Calculations on rhombohedral tin hypothiodiphosphate (Sn2P2S6) (R-3) with optB86b-vdW yield a theoretical VBM–CBM gap of 1.46 eV.
With HSE06, we obtain for WTe2 (P-6m2) a theoretical VBM–CBM gap of 1.43 eV. When WTe2 (1T', 6-layer polytype) is measured, the band gap is 0.06 eV (quantum spin Hall monolayer on bilayer graphene/6H-SiC, ARPES).
Calculations on tetragonal MoSi (P4/nmm) with r2SCAN yield a theoretical VBM–CBM gap of 0.00 eV.
With HSE06, we obtain for BaInGeH (P3m1) a theoretical VBM–CBM gap of 0.79 eV.
With r2SCAN, we obtain for orthorhombic SrSn2Se4 (Ama2) a theoretical VBM–CBM gap of 1.62 eV.
With GW (G0W0@HSE06), we obtain for monoclinic Sc4O4(OH)3F (Cm) (start: HSE06) a theoretical VBM–CBM gap of 7.78 eV.
With r2SCAN, we obtain for rhombohedral LiCaYIr3 (R3m) a theoretical VBM–CBM gap of 0.00 eV.
With r2SCAN+rVV10, we obtain for monoclinic rhodium vanadate (RhVO4) (Cc) (no spin) a theoretical VBM–CBM gap of 0.61 eV.
Calculations on tetragonal thallium metaphosphate (TlPO3) (P-421c) with HSE06 yield a theoretical VBM–CBM gap of 4.49 eV.
Calculations on tetragonal NaAgTe (P4/nmm) with HSE06 yield a theoretical VBM–CBM gap of 1.27 eV.
With r2SCAN+rVV10, we obtain for orthorhombic ReIrB4 (Pmm2) a theoretical VBM–CBM gap of 0.00 eV.
Calculations on alpha-platinum(IV) oxide (P-3m1) with HSE06 yield a theoretical VBM–CBM gap of 2.99 eV. Measurements on PtO2 (P-3m1) find a band gap of 1.8 eV (nanostructure, quoted from Jin et al.).
Calculations on orthorhombic tungsten(VI) dichloride dioxide (WO2Cl2) (Fmm2) with HSE06 yield a theoretical VBM–CBM gap of 3.59 eV. Experimentally, WO2Cl2 (Cc) has a band gap of 2.8 eV (UV-vis diffuse reflectance).
Calculations on rhombohedral ScGeO2N (R3m) with HSE06 yield a theoretical VBM–CBM gap of 3.69 eV.
With HSE06, we obtain for orthorhombic LN (LiNbO3) (Pna21) a theoretical VBM–CBM gap of 4.64 eV. In experiments on LiNbO3 (R3c), the optical gap is 3.72 eV (single crystal, nominally pure, congruent composition (Li-deficient), optical transmission edge).
Calculations on orthorhombic KNa2AgO2 (Pnnm) with HSE06 yield a theoretical VBM–CBM gap of 3.16 eV.